Calculated properties

## monoclinic bismuth niobate (BiNbO4) [P2/c]
HSE06 hybrid DFT results
remark: without LO-TO splitting
highest zone-center phonon: 761 cm⁻¹
measured: BiNbO4 (Pnna): highest zone-centre phonon 894 cm⁻¹ (powder, Raman scattering at room temperature)

## rhombohedral thallium(I) nitrate (TlNO3) [R3m], lattice parameters set to KNO3 values
HSE06 hybrid DFT results
computed band gap: 3.92 eV

## monoclinic ordered GaP0.25Sb0.75 [Cm], (001)-plane biaxial strain: -2.4%
HSE06 hybrid DFT results
volume: 25.8 Å³ per atom

## CaS2O6 [R3]
SevenNet-0+D3(BJ) (machine-learned potential) results
formation energy: -1.83 eV per atom

## orthorhombic cesium calcium tantalum oxide (CsCa2TaO5) [Immm]
MACE-MPA-0 (machine-learned potential) results
volume: 15.5 Å³ per atom

## orthorhombic intermetallic Ta2PtPd [Cmmm]
HSE06 hybrid DFT results
formation energy: -0.57 eV per atom

## tetragonal intermetallic YPt2Zn [I4/mmm]
r2SCAN meta-GGA results
density of states within about 0.2 eV of the Fermi level: 0.316 states/eV per atom
mean Fermi velocity: 7.348 10⁵ m/s
Drude plasma energy (mean over directions): 5.423 eV
Drude plasma energy (in the basal plane): 4.062 eV
Drude plasma energy (along c): 7.433 eV
resistivity times mean free path, ρλ (mean over directions): 13.92 10⁻¹⁶ Ω m²

## orthorhombic Ga2BN2P [Imm2], +2% axial strain in the [001] direction
r2SCAN meta-GGA results
longest distance from P to its first shell of neighbours: 1.995 Å
mean transverse strain: -0.548 %